Compound & Space group & Method & Result & measured \\
\hline
alpha-vanadium(IV) oxide sulfate & - & r2SCAN+U & V/N 11.4 Å³ per atom & volume = 11.48 Å³/atom (diffraction) \\
GaO$_{7}$Sr$_{3}$W & I4mm, #107 & r2SCAN+U & bulk modulus B$_0$ 132 GPa & - \\
tetragonal Zr$_4$RuPd & P4/mmm, tetragonal & r²SCAN & crystal density 8.11 g/cc; energy relative to the most stable decomposition products 22 meV per atom; atomization energy per atom 5.99 eV atom⁻¹; total DOS at the Fermi energy 0.83 per eV per atom & - \\
tetragonal SmAuSb$_2$ (0 0 1) & P4/nmm, tetragonal & r²SCAN & surface energy 0.81 J m⁻² & - \\
Ca3WO6 & P21/c & DD-RSH-CAM with spin-orbit coupling & computed energy gap 5.98 eV & band gap = 3.6 eV (powder, diffuse reflectance) \\
orthorhombic YPdAg & Pnma, orthorhombic & r2SCAN+rVV10 & bulk modulus B$_0$ 102 GPa & - \\
rhombohedral Mg$_2$AlCr$_3$S$_8$ & R$\bar{3}$m, rhombohedral & Boltzmann equation in r2SCAN & r2SCAN BTE coherent share of κ$_{lat}$ at 300 K 1.62 %; mean phonon Γ/ω (r2SCAN, 300 K) 0.6 % & - \\
NaCl-type barium polonide & - & AMSET without the carriers' screening of phonons (r2SCAN's bands fitted to HSE06's, with spin-orbit coupling) & AMSET electron drift mobility at T = 300 K 36 cm² V⁻¹ s⁻¹; AMSET power factor at 300 K and optimal electron doping 6.6 μW/(cm K²); Seebeck coefficient calculated with AMSET at 300 K and an electron concentration of 10¹⁹ cm⁻³ -283 μV K⁻¹; peak n-type ZT at 300 K with an assumed lattice thermal conductivity 0.16; electron drift mobility along the second-best axis at T = 300 K from AMSET 36 cm² V⁻¹ s⁻¹; 1/τ$_{POP}$ (electrons, pure crystal, 300 K) 139.8 per ps & - \\
alpha-tin & - & r2SCAN+rVV10 & bulk modulus B$_0$ 45 GPa & bulk modulus = 43 GPa (diamond cubic (alpha)) \\
trigonal Nb$_3$SBr$_6$Cl & P3m1, trigonal & r2SCAN+rVV10 & net magnetization 0.00 μ_B/atom & - \\
cubic PdSbAs & P2$_1$3, cubic & r²SCAN & crystal density 8.13 g/cc; energy relative to the most stable decomposition products 11 meV per atom; atomization energy per atom 3.51 eV atom⁻¹; total DOS at the Fermi energy 0.248 per eV per atom & - \\
orthorhombic NaSb$_3$O$_4$Cl$_2$ & Amm2, orthorhombic & r2SCAN+rVV10 & largest principal value of the r2SCAN BTE lattice thermal conductivity tensor at 300 K 4.12 W/m-K & - \\